Formula	Space group	Case	Theory	Remark	Result	lab value
hcp Mg	P63/mmc, No. 194	(0001) biaxial strain, ε = -1%	PET-OMAD-S (machine-learned potential)	-	strain energy 1.112 meV per atom; average in-plane stress (σxx + σyy)/2 (tensile > 0) -0.814 GPa	-
TiWN2	P-6m2, No. 187	at 4 GPa	r²SCAN	-	mean density of states in a window of roughly ±0.2 eV centred on EF 0.402 states/eV per atom; average band velocity magnitude at EF 2.292 10⁵ m/s	-
SnSi3C4	P-43m, No. 215	at 4 GPa	PBEsol	-	a-axis length 4.494 Å; calculated density 4.594 g/cc; mean distance to the closest neighbouring atom 1.926 Å; minimum distance from Si to its nearest neighbors 1.902 Å; longest Si bond length in the first coordination shell 1.902 Å; change in cell volume -1.936 %	-
Ce2ZrO6	P-3m1	-	PBEsol	doubtful	electron effective mass m* 4.86 m_e	-
RuSe2	P42/mnm, No. 136	-	vdW-DF2	-	mean density of states in a window of roughly ±0.2 eV centred on EF 0.702 states/eV per atom	-
half-Heusler ZrNiSn	F-43m	+1% biaxial strain in the (001) plane	LDA	-	lowest zone-centre optic mode frequency (negative when imaginary) 195.2 cm-1	-
LiAgH2O2	Pm, No. 6	-	PBE	-	calculated density 3.620 g/cc; mean distance to the closest neighbouring atom 1.366 Å; a-axis length 3.687 Å; b-axis lattice constant 3.350 Å; unit-cell parameter c 5.534 Å; angle β between the conventional lattice vectors a and c 93.22 deg	-
OsNi2Si	Fm-3m, No. 225	-	SevenNet-l3i5 (machine-learned potential)	-	atomic volume 12.2 A^3/atom	-
PdNiGe2	P21/m, No. 11	under uniaxial strain of -1.5% in the [010] direction	PBEsol	-	computed VBM–CBM gap 0.00 eV	-
CsInMo2O8	P-3m1, No. 164	-	SCAN	-	atomic volume 19.9 A^3/atom	-
4H-Au	P63/mmc	-	PBE	doubtful	average band velocity magnitude at EF 13.08 10⁵ m/s	-
MnS	P63/mmc, No. 194	-	PET-OMat-S (machine-learned potential)	-	G_VRH 31.28 GPa; E_VRH 75.48 GPa; ν_VRH 0.206; longitudinal wave speed cL in a polycrystal 4.204 km/s; polycrystalline shear wave velocity 2.557 km/s; θD from elastic constants 340.3 K	MnS (NaCl type, Fm-3m): Debye temperature 299 K (298 K, diffraction, X-ray Debye-Waller factors)
SnTiO3	Amm2	at 2.5 GPa	PBEsol	-	electron effective mass m* 0.90 m_e	-
Ga2NP	P3m1, No. 156	-	PBEsol	-	atomic volume 15.5 A^3/atom	-
wurtzite CdSe	P63mc	+1.6% biaxial strain in the (0001) plane, other dimensions held	PW91	-	lowest zone-centre optic mode frequency (negative when imaginary) 36.07 cm-1	-
Ni2As2S3Se3	R3	-	rev-vdW-DF2	doubtful: the cell's symmetry or starting geometry may have kept it from a lower structure	ΔHf -0.16 eV atom⁻¹	-
Cd6S5Se	Cm, No. 8	(001) biaxial strain, ε = +2%	RPBE	-	strain energy 4.297 meV per atom; average in-plane stress (σxx + σyy)/2 (tensile > 0) 1.220 GPa	-
LaRhGa3	I4mm, No. 107	-	PET-OMat-S (machine-learned potential)	-	atomic volume 20.2 A^3/atom	-
GdBSiO5	P3121, No. 152	-	PBE+U	-	maximum local spin moment 6.840 μ_B	-
In3GaP3Sb	Pmm2, No. 25	-	rSCAN	-	computed minimum direct band gap 0.229 eV	-
ZrWO5	I4mm	-	PET-OMat-S (machine-learned potential)	without LO-TO splitting	top zone-centre optical mode 977 cm-1	-
Rh2NiAgAl12	I4/mmm, No. 139	at 6 GPa	PBEsol	-	atomic volume 14.3 A^3/atom	-
WMoS2Se2	P-6m2, No. 187	under uniaxial strain of +1.5% in the [1-100] direction, other dimensions fixed	PBE+D3(BJ)	doubtful	static k value 13.3	-
Mg4SnSiO8	P3m1, No. 156	under uniaxial strain of +1% in the [0001] direction	LDA	-	electron effective mass m* 0.42 m_e	-
NiAs-type MgTe	P63/mmc, No. 194	-	BLYP	-	harmonic mean of the directional hole effective masses 0.274 m_e	-
Cu2ScAlO4	P-3m1	-	vdW-DF-C09	doubtful	harmonic mean of the directional hole effective masses 1.157 m_e	-
cubic perovskite BiAlO3	Pm-3m	at 8 GPa	HSE06@PBE	-	computed minimum direct band gap 3.063 eV	-
LaLuTa2S8	Cm, No. 8	-	PBE	-	calculated density 5.375 g/cc; mean distance to the closest neighbouring atom 2.445 Å; a-axis length 18.15 Å; b-axis lattice constant 4.773 Å; unit-cell parameter c 6.651 Å; angle β between the conventional lattice vectors a and c 90.80 deg	-
α-cristobalite SiO2	P41212, No. 92	-	non-SCC DFTB (tight binding)	-	atomic volume 13.5 A^3/atom	volume 14.35 Å³/atom (diffraction)
SnS	-	free-standing 2D crystal	PBEsol	-	EA 3.17 eV	-
TiCu	P-6m2, No. 187	at 3 GPa	r²SCAN	-	change in cell volume -2.448 %	-
Be2TaVGa2	P-6m2, No. 187	-	PBEsol	-	ΔHf -0.14 eV atom⁻¹	-